Calculated properties

Compound & Space group & Functional & Result & measured \\
\hline
PdCoAg2F6 & No. 2 & r2SCAN+U & gap slope with pressure -19.1 meV/GPa; calculated gap slope with log volume 0.96 eV; calculated least direct gap slope with log volume 0.97 eV; log moment slope with log volume -0.02; hydrostatic bulk modulus 50.2 GPa & - \\
zincblende InAs & No. 216 & r2SCAN+rVV10 & gap slope with pressure 90.6 meV/GPa; calculated gap slope with log volume -5.41 eV; calculated least direct gap slope with log volume -5.41 eV; hydrostatic bulk modulus 59.6 GPa & pressure slope of the gap 100 meV/GPa (direct gap), bulk modulus 58 GPa \\
RuSeS & No. 43 & r2SCAN & gap slope with pressure 10.5 meV/GPa; calculated gap slope with log volume -1.58 eV; calculated least direct gap slope with log volume -3.18 eV; hydrostatic bulk modulus 151 GPa & - \\
C7H6CuIN4 & No. 5 & r2SCAN+rVV10 & gap slope with pressure 48.0 meV/GPa; calculated gap slope with log volume -0.77 eV; calculated least direct gap slope with log volume -0.34 eV; hydrostatic bulk modulus 16.1 GPa & - \\
SnHgTl2Se4 & No. 121 & r2SCAN+rVV10 & gap slope with pressure -174 meV/GPa; calculated gap slope with log volume 5.33 eV; calculated least direct gap slope with log volume 2.86 eV; hydrostatic bulk modulus 30.7 GPa & - \\
C16H6AuCuF10N2 & No. 1 & r2SCAN+rVV10 & gap slope with pressure -194 meV/GPa; calculated gap slope with log volume 2.64 eV; calculated least direct gap slope with log volume 2.64 eV; hydrostatic bulk modulus 13.6 GPa & - \\
NaCrP2O7 & P21/c & r2SCAN+U & gap slope with pressure 36.1 meV/GPa; calculated gap slope with log volume -3.10 eV; calculated least direct gap slope with log volume -3.22 eV; log moment slope with log volume 0.06; hydrostatic bulk modulus 85.9 GPa & - \\
NbEuO4 & No. 15 & r2SCAN & gap slope with pressure 18.3 meV/GPa; calculated gap slope with log volume -2.44 eV; log moment slope with log volume 0.11; hydrostatic bulk modulus 133 GPa & - \\